First-principles data

According to PBE+U, BaEu3I8 [I4/mmm] has a net spin moment of 1.75 μB/atom.
At the PBE+D3 level, NaGe₃P₃ [Pmc2₁] (-1% biaxial strain in the (001) plane) (remark: doubtful) shows an orientationally averaged effective hole mass (harmonic average) of 1.071 m_0.
At the r2SCAN level, Ru₂ZrPb₃O₉ [Cmmm] shows a formation energy per atom of -1.63 eV per atom.
At the PET-OMAD-S (machine-learned potential) level, ZrO2 [P42/nmc] (-0.8% uniaxial strain along [100]) shows a volume per atom of 11.1 A^3/atom. In the lab, unstrained ZrO2 (P42/nmc) shows a volume of 11.16 Å³/atom (diffraction).
At the PBE level, CuAl [Pmmn] shows an electronic density of states near the Fermi level (within about 0.2 eV) of 0.252 states/eV per atom.
At the PBE+U level, Ni₃EuGe₂ [P6/mmm] shows a cell parameter a of 5.453 angstrom and a c of 3.700 angstrom.
At the r2SCAN level, Ni₅CoCuMn [Pmmm] shows a net spin moment of 1.03 μB/atom.
According to PET-MAD-S 1.6 (machine-learned potential), VTi₂ZrC₄ [Pmmm] (-1.2% biaxial strain in the (001) plane) has a volume per atom of 10.5 A^3/atom.
According to LDA, a two-dimensional (2D) nanosheet of ZrHfSe₄ (+3% uniaxial strain along a shortest lattice vector) has an ionisation energy of 5.68 eV.
At the HSE06@PBE level, PbSb2O6-type SrSb2O6 [P-31m] (-3% uniaxial strain along [0001]) shows a computed energy band gap of 4.61 eV. Experiment gives unstrained SrSb2O6 (P-31m) a band gap of 5.0 eV (powder, optical).
At the PBEsol level, SnTiGe₂O₈ [Cmmm] shows a K_0 of 219 GPa.
At the PBE level, alpha-GaN (+2% uniaxial strain along [1-100]) (remark: without LO-TO splitting) shows a top zone-centre optical mode of 648 cm^-1. Experimentally, unstrained GaN (P63mc) has a highest zone-centre phonon of 692 cm⁻¹ (300 K, inelastic x-ray scattering).
According to SevenNet-l3i5 (machine-learned potential), AlZrN₂ [P-3m1] has a lowest zone-center optical phonon frequency (negative if imaginary) of -116.9 cm^-1.
At the PBEsol level, W₂ZnCdO₈ [P2] (-3% biaxial strain in the (001) plane) shows an energy relative to the unstrained structure of 15.23 meV atom⁻¹ and a mean in-plane stress (negative in compression) of -6.973 GPa.
At the PET-OMat-S+D3(BJ) (machine-learned potential) level, AlB₃N₃P [Pmm2] shows a lowest zone-center optical phonon frequency (negative if imaginary) of -63.84 cm^-1.
According to PBE0@PBE, Ga2AlPAs2 [P3m1] (-2.4% uniaxial strain along [0001]) has a computed energy band gap of 2.11 eV.
According to PBE, ringwoodite (Mg₂SiO₄) (-1% biaxial strain in the (001) plane) has an electron band mass of 0.39 m_0.
According to r2SCAN, PdPt₅Ge₂Si [Amm2] (at 9 GPa) has a computed energy band gap of 0.00 eV.
At the PBEsol level, NbScBa₂O₆ [P4/mmm] (+3% uniaxial strain along [110], other dimensions held) (remark: doubtful) shows an electron band mass of 0.44 m_0.
According to PBE0@PBE, Zr₂BiKO₆ [Pmm2] (+3.6% uniaxial strain along [010], other dimensions held) has a computed energy band gap of 5.26 eV.
At the PBEsol level, Pd5CoSi2Ge [Amm2] (-3% uniaxial strain along [100], other dimensions held) shows an average nearest-neighbor distance of 2.367 angstrom, a shortest Ge–neighbor distance in the first coordination shell of 2.318 angstrom and a maximum first-shell Ge–neighbour separation r_max of 2.640 angstrom.
At the PET-OMat-S (machine-learned potential) level, Sn₂CuAuNi₄ [R-3m] (remark: without LO-TO splitting) shows a top zone-centre optical mode of 210 cm^-1.
At the WC level, TaPbO₃ [Pm-3m] (at 20 GPa) shows an electronic density of states near the Fermi level (within about 0.2 eV) of 0.393 states/eV per atom.
According to r2SCAN, Ir₃LaB₂ [P6/mmm] (remark: doubtful) has an average nearest-neighbor distance of 2.382 angstrom.
At the PBEsol level, HfZr4V2N7 [Cm] (-1% biaxial strain in the (001) plane) shows a cell parameter a of 10.27 angstrom, a lattice parameter b of 3.097 angstrom, a c of 9.473 angstrom, a crystal density of 8.236 g/cc, an average nearest-neighbor distance of 2.139 angstrom and a shortest Hf–neighbor distance in the first coordination shell of 2.170 angstrom.
According to r2SCAN, WMoN2 [Pmm2] (+3% shear strain between [001] and [100]) has an electronic density of states near the Fermi level (within about 0.2 eV) of 0.507 states/eV per atom.
At the LDA level, Ge2InSbTe5 [P3m1] shows an electronic density of states near the Fermi level (within about 0.4 eV) of 0.318 states/eV per atom.
According to PBE, Hf₂BiNaO₆ [P4/mmm] (at 20 GPa) has a computed direct gap E_g,dir of 2.802 eV.
According to LDA, TiCoNiSi6 [P3m1] (at 5 GPa) has a computed energy band gap of 0.00 eV.
At the PBE level, WVSi2 [Pmc21] shows a net spin moment of 0.18 μB/atom.
According to PBEsol, sinoite (Si₂N₂O) (-1% biaxial strain in the (100) plane) has a lowest zone-center optical phonon frequency (negative if imaginary) of 191.0 cm^-1, an average high-frequency dielectric constant of 3.407 and a directionally averaged long-wavelength refractive index of 1.846. In the lab, unstrained Si2N2O (Cmc21) shows a refractive index of 1.855 (at 589 nm, middle principal value).
At the PBE level, AlYO₃ [R32] shows an elastic stiffness coefficient c33 of 225.1 GPa, an elastic stiffness coefficient c44 of 68.74 GPa, a Poisson's ratio (Voigt–Reuss–Hill average) of 0.312, a longitudinal acoustic velocity (polycrystalline average) of 7.586 km s⁻¹, a polycrystalline transverse sound velocity of 3.963 km s⁻¹ and a θ_D from the mean sound velocity of 582.4 K. Experimentally, AlYO3 (perovskite structure, Pnma) has a longitudinal speed of sound of 8.12 km/s (polycrystal) and a transverse speed of sound of 4.57 km/s (polycrystal).